Computed values

r2SCAN+rVV10 predicts that Mn5O8 (space group C2/m, #12) has a largest site-resolved magnetic moment of 3.94 μB, a spontaneous magnetization of 0.00 T and an energy of the lowest non-ferromagnetic order relative to the ferromagnetic state of -46 meV per magnetic atom. As measured, Mn5O8 (C2/m) has an ordered moment of 2.4 μB (for Mn, 9 K, neutron powder diffraction). r2SCAN gives the (111) surface of TiMoN2 (space group Pmmn) a surface formation energy of 2.2 J/m2. r2SCAN predicts that CuPd8Ge2 (space group Immm, #71) has a modulus of elasticity in shear of 46 GPa and a Young's modulus (Y) of 127 GPa. G0W0 from r2SCAN gives Y4AsSe3 (space group I4/mmm, #139) a hot-electron lifetime at 2 eV (G0W0) of 4.5 fs, a G0W0 electron inelastic mean free path at 2 eV of 2.4 nm, a G0W0 electron inelastic mean free path at 5 eV of 0.8 nm and an inelastic lifetime τ of 2 eV holes in the G0W0 approximation of 4.1 fs.